DFT results

RPBE predicts that an anatase-type ZrO2(110) slab (d_slab = 7.1 Å) has an ionization energy of 5.73 eV.

AM05 predicts that the (001) surface of ZrTiO4 (C2/m) (12.9 Å film) has an ionization energy of 7.95 eV.

PBE+D3(BJ) predicts that a sheet of beta-PbO (Pbcm) (4 layers) has an ionization energy of 4.67 eV.

DFT (PBE) gives the (0001) surface of β-Si3N4 (P63/m) (4.4 Å film) an ionization energy of 5.86 eV.

r2SCAN meta-GGA predicts that a WTiO5(100) slab (Pmn2_1, #31) (d_slab = 5.7 Å) has an ionization energy of 7.42 eV.

PBE+D3(BJ) gives a Na2S(110) slab (Fm-3m, #225) (d_slab = 20.3 Å) an ionization energy of 4.66 eV.

DFT (PBE) predicts that a LaNaOSe(11-20) slab (R3m, #160) (d_slab = 12.0 Å) has an ionization energy of 4.13 eV.

PBEsol+D3 gives a Li2O(110) slab (Fm-3m, #225) (d_slab = 13.1 Å) an ionization energy of 4.87 eV.

DFT (PBE) gives a TiZrSr2O6(100) slab (I4/m, #87) (d_slab = 8.5 Å) an ionization energy of 5.95 eV.

DFT-LDA gives the (100) surface of In3PAsSb (Imm2) (6.5 Å film) an ionization energy of 4.81 eV.

PBEsol+D3(BJ) predicts that a sheet of Ga2SeS (P-3m1, #164) (number of layers: 3) (remark: doubtful) has an ionization energy of 5.63 eV.

r2SCAN meta-GGA predicts that the (110) surface of rock-salt CaO (Fm-3m) (6.8 Å film) has an ionization energy of 3.85 eV.

PBE+SOC gives a zinc-blende GaP(110) slab (F-43m, #216) (d_slab = 3.8 Å) an ionization energy of 5.59 eV. Measurements on the (110) surface of GaP (F-43m) find an ionisation energy of 6.01 eV ((110) face).

WC predicts that the (11-20) surface of In5P2AsSb2 (R3m) (6.5 Å film) has an ionization energy of 4.87 eV.

r2SCAN meta-GGA gives a monoclinic SnCu2S3(010) slab (d_slab = 16.9 Å) an ionization energy of 4.89 eV. Measurements on SnCu2S3 (Cc) find an ionisation energy of 5.18 eV (powder, photoemission yield spectroscopy).

DFT (PBEsol) gives a Ga2BAs3(11-20) slab (P3m1, #156) (d_slab = 5.8 Å) an ionization energy of 5.00 eV.